Calculations on triclinic C<sub>24</sub>H<sub>12</sub>B<sub>2</sub>N<sub>4</sub>S<sub>4</sub> (P-1, No. 2) with hybrid DFT (HSE06) yield a theoretical bandgap energy of 1.21 eV. With DFT (r2SCAN), we obtain for orthorhombic Y<sub>3</sub>InC<sub>3</sub> (yttrium indium carbide) (Pmma, No. 51) a volume-normalised absorption cross-section of a small spherical particle in water over 400–700 nm of 19 μm²/μm³ and a volume-normalised absorption cross-section of a small spherical particle in water over 700–1350 nm of 9.7 μm²/μm³. Calculations on monoclinic K<sub>4</sub>AuICl<sub>2</sub> (P2/m, No. 10) with r2SCAN+rVV10 yield an energy separation between the two highest valence bands of 0.72 eV. Calculations on monoclinic C<sub>7</sub>H<sub>8</sub>N<sub>2</sub>O (P2<sub>1</sub>, No. 4) with hybrid DFT (HSE06) yield a theoretical bandgap energy of 4.62 eV. Measurements on Cd2Os2O7 (Fd-3m) find a bulk modulus of 190.4 GPa (pyrochlore, single crystal, 4 K, high-pressure single-crystal X-ray diffraction). Calculations on pyrochlore Cd<sub>2</sub>Os<sub>2</sub>O<sub>7</sub> with DFT (r2SCAN) yield an incompressibility of 188 GPa. Calculations on NpPuI6 (C2/c) with r2SCAN+rVV10 yield a formation energy per atom of -1.39 eV/atom. With r2SCAN+rVV10, we obtain for tetragonal Ba<sub>2</sub>Au<sub>3</sub>ZnSb<sub>4</sub> (barium gold zinc antimonide) (P-4m2, No. 115) an electron occupation of the 5s subshell per antimony atom of 1.8, a barycentre of the filled part of the Sb 5s band referenced to the Fermi energy of -9.61 eV, an electron occupation of the 5p subshell per antimony atom of 4.0 and a barycentre of the filled part of the Sb 5p band referenced to the Fermi energy of -3.28 eV. With DFT (r2SCAN), we obtain for TiNbP (Pnma) an ω<sub>p</sub> of 3.18 eV, an rms Fermi velocity ⟨v_F²⟩^(1/2) of 3.62 ×10⁵ m/s, an interconnect figure of merit ρλ of 18.7 ×10⁻¹⁶ Ω m², an ω<sub>p</sub>,min of 2.86 eV, a highest plasma frequency ω<sub>p</sub> in any direction of 3.35 eV and a figure of merit ρλ along the optimal transport axis of 17.2 ×10⁻¹⁶ Ω m².